First-principles data

Crystal, Space group, System, Theory, Remark, Result, experiment
rhombohedral PbFeF₆, "R3̄, no. 148", constrained to the FeSnF₆ lattice, r2SCAN meta-GGA, -, calculated band gap 0.00 eV, -
CuAl2-type Ta2Ni, I4/mcm, +1.5% biaxial strain in the (001) plane, r2SCAN meta-GGA, -, lattice parameter a 6.281 angstrom; unit-cell edge length c 4.793 angstrom; mass per unit volume 14.77 g cm⁻³; average nearest-neighbour interatomic distance 2.565 angstrom; shortest Ni nearest-neighbour distance 2.397 angstrom; longest Ni bond length in the first coordination shell 2.650 angstrom, "unstrained Ta2Ni (I4/mcm): a = 6.216, c = 4.872 Å (diffraction)"
orthorhombic MoW₂C₂Si, "Amm2, no. 38", -, MACE-MPA-0 (machine-learned potential), -, lowest Γ-point phonon frequency excluding acoustic modes (imaginary reported as negative) 77.39 cm-1, -
NaTaOCl4, C2, -2.4% biaxial strain in the (100) plane, HSE06+D3(BJ), without LO-TO splitting, highest phonon wavenumber at q = 0 (without LO–TO splitting) 578 cm-1, -
In7NP3As3, R3m, -, DFT (PBEsol), -, calculated band gap 0.00 eV, -
TiSi3C4, Amm2, +2% biaxial strain in the (001) plane, r2SCAN meta-GGA, -, longest C bond length in the first coordination shell 2.029 angstrom; strain perpendicular to the (001) plane -1.754 %, -
rhombohedral GaBAs₂, "R3m, no. 160", P = 2.5 GPa, r²SCAN+D3(BJ), -, average volume per atom 17.5 Å^3/atom, -
rhombohedral CaB₂GeO₆, "R3̄, no. 148", -, r2SCAN meta-GGA, -, average volume per atom 10.0 Å^3/atom, -
orthorhombic CoFeMn₂, "Pmm2, no. 25", P = 4 GPa, MEAM (force field), -, lowest Γ-point phonon frequency excluding acoustic modes (imaginary reported as negative) 113.7 cm-1, -
KNaNb2O6, Pm, -0.75% biaxial strain in the (001) plane, r2SCAN meta-GGA, -, E_strained − E_unstrained 0.934 meV/atom; ⟨σ_∥⟩ (tension positive) -1.550 GPa, -
trigonal RhBaSiO₆, "P312, no. 149", -, HSE06 hybrid DFT, -, lowest Γ-point phonon frequency excluding acoustic modes (imaginary reported as negative) 91.17 cm-1, -
AgHg2AlSe2S2, Cm, -, HISS, -, average volume per atom 25.2 Å^3/atom, -